Calculated properties

With LDA, we obtain for TiCu3 (space group Pmmn) a calculated bandgap energy of 0.0 eV.

With PET-OMat-S (machine-learned potential), we obtain for tetragonal PrTiGe (space group P4/nmm) an atomic volume of 23 Å3/atom. Experimentally, it has a volume of 22.24 Å³/atom (diffraction).

Calculations on Au3GaTe2Se2 (space group Cm) (2 + 2 superlattice) with r2SCAN yield a ΔH_f of -0.1 eV/atom.

With EV93, we obtain for orthorhombic silver dicyanamide (AgC₂N₃) (space group Cmcm) a mean electronic dielectric constant ε_∞ of 3.316 and an orientationally averaged refractive index in the long-wavelength limit of 1.821.